Simulation summary

Task: estimate the r2SCAN+rVV10 result for orthorhombic NaTlCaCl$_{4}$ [Imma].
Answer: theoretical smallest direct gap 4.79 eV and theoretical E$_{g}$ (with SOC) 4.28 eV

Task: estimate the HSE06 result for AsCl6K2Na [R-3].
Answer: theoretical smallest direct gap 4.22 eV and theoretical E$_{g}$ (with SOC) 4.14 eV

Task: estimate the HSE06 result for orthorhombic LaCr$_{2}$AmO$_{6}$ [Pmc2$_{1}$].
Answer: theoretical smallest direct gap 3.09 eV

Q: What does HSE06 give for monoclinic Na$_{3}$InAs$_{2}$ [P2$_{1}$/c]?
A: The theoretical smallest direct gap is 0.84 eV and the theoretical E$_{g}$ (with SOC) is 0.78 eV.

Q: What does HSE06 give for orthorhombic K$_{2}$PuCl$_{5}$ [Pnma]?
A: The theoretical smallest direct gap is 3.43 eV.

Task: estimate the HSE06 result for Zn3(BO3)2 [P-1].
Answer: theoretical smallest direct gap 4.95 eV and theoretical E$_{g}$ (with SOC) 4.85 eV

Experiment gives Ag2GeS3 (Cmc21) a smallest direct gap of 2.13 eV (powder, UV-vis diffuse reflectance) and a band gap of 1.98 eV (optical absorption edge).
Q: What does HSE06 give for monoclinic Ag$_{2}$GeS$_{3}$ [Cc]?
A: The theoretical smallest direct gap is 1.54 eV and the theoretical E$_{g}$ (with SOC) is 1.53 eV.

Q: What does r2SCAN+rVV10 give for triclinic C$_{15}$H$_{17}$Cl$_{2}$NO$_{2}$ [P$\bar{1}$]?
A: The theoretical smallest direct gap is 2.47 eV.

Q: What does HSE06 give for trigonal Rb$_{2}$GeAs$_{2}$Se$_{6}$ [P$\bar{3}$]?
A: The theoretical smallest direct gap is 1.16 eV and the theoretical E$_{g}$ (with SOC) is 0.90 eV.

Q: What does HSE06 give for cubic Zn$_{3}$BeTe$_{4}$ [P$\bar{4}$3m]?
A: The theoretical smallest direct gap is 2.81 eV, the theoretical E$_{g}$ (with SOC) is 2.47 eV and the theoretical min. direct gap (incl. SOC) is 2.50 eV.

Task: estimate the HSE06 result for triclinic TlSnS$_{3}$ [P$\bar{1}$].
Answer: theoretical smallest direct gap 2.30 eV, theoretical E$_{g}$ (with SOC) 1.98 eV and theoretical min. direct gap (incl. SOC) 2.27 eV

Task: estimate the r2SCAN+U result for triclinic Cu$_{3}$Mn(SeO$_{3}$)$_{4}$ [P$\bar{1}$].
Answer: theoretical smallest direct gap 0.70 eV

Task: estimate the HSE06 result for orthorhombic NaYGeO$_{4}$ [Pnma].
Answer: theoretical smallest direct gap 5.70 eV and theoretical E$_{g}$ (with SOC) 5.54 eV

Q: What does HSE06 give for orthorhombic LuTa$_{3}$O$_{9}$ [Pnma]?
A: The theoretical smallest direct gap is 4.29 eV, the theoretical E$_{g}$ (with SOC) is 4.26 eV and the theoretical min. direct gap (incl. SOC) is 4.26 eV.

Q: What does r2SCAN+U give for hexagonal Li$_{2}$Cr$_{3}$NbO$_{8}$ [P6$_{3}$mc]?
A: The theoretical smallest direct gap is 2.23 eV.

Task: estimate the HSE06 result for monoclinic K$_{4}$BaGe$_{3}$O$_{9}$ [C2].
Answer: theoretical smallest direct gap 5.15 eV and theoretical E$_{g}$ (with SOC) 5.13 eV

In the lab, Sr2VO4 (I4/mmm) shows a band gap of 0.2 eV (film, optical conductivity).
Q: What does HSE06 give for α-Sr$_{2}$VO$_{4}$?
A: The theoretical smallest direct gap is 2.62 eV.

Q: What does HSE06 give for triclinic C$_{14}$H$_{15}$N$_{3}$O$_{4}$S [P$\bar{1}$]?
A: The theoretical smallest direct gap is 2.79 eV and the theoretical E$_{g}$ (with SOC) is 2.79 eV.

Q: What does r2SCAN+U give for orthorhombic NaCa$_{2}$VF$_{8}$ [Cmmm]?
A: The theoretical smallest direct gap is 1.86 eV.

Task: estimate the HSE06 result for monoclinic LiAgBa$_{2}$Br$_{6}$ [P2$_{1}$/c].
Answer: theoretical smallest direct gap 4.47 eV and theoretical E$_{g}$ (with SOC) 4.45 eV

Task: estimate the HSE06 result for orthorhombic LiMn$_{4}$O$_{8}$ [P2$_{1}$2$_{1}$2$_{1}$].
Answer: theoretical smallest direct gap 2.64 eV

Task: estimate the HSE06 result for rhombohedral AgBrCl$_{2}$ [R$\bar{3}$m].
Answer: theoretical smallest direct gap 1.68 eV and theoretical E$_{g}$ (with SOC) 1.63 eV

Q: What does r2SCAN+rVV10 give for cubic Tl$_{2}$PdCl$_{6}$ [Fm$\bar{3}$m]?
A: The theoretical smallest direct gap is 1.01 eV and the theoretical E$_{g}$ (with SOC) is 0.99 eV.

Task: estimate the HSE06 result for trigonal BaMnTeO$_{6}$ [P312].
Answer: theoretical smallest direct gap 4.21 eV and theoretical E$_{g}$ (with SOC) 4.20 eV

Task: estimate the HSE06 result for CeB2O4F [Pbca].
Answer: theoretical smallest direct gap 4.66 eV

Q: What does r2SCAN+rVV10 give for Rb2CaNpTe4 [P2/m]?
A: The theoretical smallest direct gap is 0.74 eV and the theoretical E$_{g}$ (with SOC) is 0.55 eV.

Task: estimate the HSE06 result for Ce2PuO4Te [P4/mmm].
Answer: theoretical smallest direct gap 0.87 eV

Q: What does HSE06 give for rhombohedral Na$_{6}$OBr$_{4}$ [R$\bar{3}$c]?
A: The theoretical smallest direct gap is 3.19 eV and the theoretical E$_{g}$ (with SOC) is 3.19 eV.

Measurements on BiSb3Te6 (alloy, R-3m) find a band gap of 0.17 eV (FTIR absorption edge).
Q: What does GW (G0W0 from r2SCAN) give for rhombohedral BiSb$_{3}$Te$_{6}$ [R3m]?
A: The theoretical smallest direct gap is 0.56 eV, the Z factor at the valence band edge is 0.76 and the Z$_{CBM}$ is 0.77.

Task: estimate the r2SCAN+U result for cubic Sr$_{6}$UO$_{8}$ [Fm$\bar{3}$m].
Answer: theoretical smallest direct gap 1.17 eV and theoretical E$_{g}$ (with SOC) 1.01 eV

Q: What does HSE06 give for monoclinic Na$_{2}$Li$_{2}$IrO$_{4}$ [C2/m]?
A: The theoretical smallest direct gap is 1.60 eV.

Q: What does HSE06 give for monoclinic Rb$_{2}$TlFeF$_{6}$ [P2$_{1}$/c]?
A: The theoretical smallest direct gap is 4.03 eV and the theoretical E$_{g}$ (with SOC) is 4.00 eV.